Calculated properties

Within HSEsol, CdAg2GeSeSTe2 in #8 is found to have a calculated smallest direct gap of 0.469 eV.
Co4Ca2B4ON in #65 (-1.2% [100] uniaxial strain) was studied in CHGNet 0.3.0 (machine-learned potential) (remark: without LO-TO splitting), where its highest optical phonon frequency at Γ equals 1028 1/cm.
Within LDA, KN3 (potassium azide) in #166 is found to have a lowest q = 0 optical phonon frequency ν_opt (minus sign if imaginary) of 142.6 1/cm.
half-Heusler PdYSb (-2.4% (001) biaxial strain) was studied in HSE06, where its calculated band-gap energy equals 0.4 eV.
Within HSE06+BSE, cubic perovskite TlMgF3 (P = 2 GPa) is found to have a real part of the complex refractive index at 589 nm with excitonic effects of 2.008.
VReS3Se in #156 was studied in rVV10, where its bulk modulus B0 equals 51 GPa.
Measurements on WSSe (alloy, P63/mmc) find an optical gap of 1.77 eV (1 layer, micro-photoluminescence peak). Within DD-RSH-CAM, WSSe in #160 is found to have a calculated smallest direct gap of 2.215 eV.
Within HSE06+D3(BJ), Al2B in P63/mmc is found to have a calculated band-gap energy of 0.0 eV.
Within PBEsol, NiRh3Mo2 in #187 is found to have a transverse sound velocity vt of the polycrystalline aggregate of 3.151 km/s and a Debye temperature derived from elastic moduli of 439.2 K.
GaZn2PN4 in #82 (+2% (001) biaxial strain) was studied in M06-SX, where its calculated smallest direct gap equals 4.672 eV.
Within r2SCAN, beta-molybdenum digermanide in #139 (+1.6% [001] uniaxial strain, lateral dimensions fixed) (remark: without LO-TO splitting) is found to have a highest optical phonon frequency at Γ of 253 1/cm.
Within PET-MAD-S 1.6 (machine-learned potential), V2TiSiC4 in #25 is found to have an average volume per atom of 12 Å3/atom.
Within r2SCAN, AlGa2InAs4 in #25 is found to have a lowest q = 0 optical phonon frequency ν_opt (minus sign if imaginary) of 56.89 1/cm, an average lattice thermal conductivity at room temperature of 21.51 W/m·K and an average κL at room temperature (isotopically pure) of 21.70 W/m·K.
Ge2S3Se in #6 was studied in HSE06, where its calculated band-gap energy equals 0.8 eV.
TiBa2LiO6 in #225 was studied in r²SCAN+rVV10 (remark: doubtful: a missing or small moment may come from starting with too little spin, or none), where its magnetic moment per atom equals 0.0 μ_B/atom.
GeAlSbSe in #156 was studied in r²SCAN+D3(BJ) (remark: without LO-TO splitting), where its highest optical phonon frequency at Γ equals 401 1/cm.
When CdSe (phase not stated) at ambient pressure is measured, the band gap is 1.83 eV (4.2 K). Within r2SCAN, CdSe in Fm-3m (at 1 GPa) is found to have a calculated band-gap energy of 0.0 eV.
Within r2SCAN, scheelite-type barium tungsten oxide (+3% (001) biaxial strain) is found to have an average volume per atom of 17 Å3/atom.
When PtAl2 (Fm-3m) is measured, the volume is 17.20 Å³/atom (diffraction). Within mBEEF, CaF2-type platinum dialuminide is found to have an average volume per atom of 17 Å3/atom.
C5N4 in #161 (P = 0.5 GPa) was studied in HSE06+D3, where its calculated smallest direct gap equals 7.528 eV.
PbHgCu2S4 in #121 (P = 4 GPa) was studied in LDA, where its calculated band-gap energy equals 0.0 eV.
SnIrSe in #14 was studied in mBJ, where its calculated band-gap energy equals 0.6 eV.
Sr4PoS3 in #221 was studied in optB88-vdW, where its polycrystalline longitudinal elastic wave velocity vl equals 4.340 km/s, its transverse sound velocity vt of the polycrystalline aggregate equals 2.576 km/s and its Debye temperature derived from elastic moduli equals 270.6 K.
Within r²SCAN+SOC, ZrMo3Ga2C2 in P3m1 is found to have a heat of formation of -0.3 eV/atom.
Within rev-vdW-DF2, Ca2YAgSe4 in P2/m is found to have a calculated band-gap energy of 0.6 eV.
GeSi3 in #122 was studied in LDA, where its average volume per atom equals 20 Å3/atom.
PdMgF6 in #225 was studied in PBEsol, where its lowest q = 0 optical phonon frequency ν_opt (minus sign if imaginary) equals -90.60 1/cm, its ε∞ (isotropic average) equals 2.526, its directionally averaged long-wavelength refractive index equals 1.589 and its signed birefringence (nε − nω) equals 0.000.
Within r2SCAN, Cd3MgS2Te2 in #8 is found to have an average volume per atom of 29 Å3/atom.
AlSc3N4 in #65 was studied in OFR2, where its calculated smallest direct gap equals 0.397 eV.
Within PBEsol, Mo3Nb in #131 is found to have a bulk modulus B0 of 250 GPa.
PdPtNb2 in #123 was studied in HSE06 (remark: without LO-TO splitting), where its highest optical phonon frequency at Γ equals 246 1/cm.
AuIr4Lu in #216 (lattice parameters set to LuNi4Au values) was studied in r2SCAN, where its mean nearest-neighbor separation equals 2.557 angstrom and its avg. NN distance at the Ir site (6 neighbors) equals 2.420 angstrom.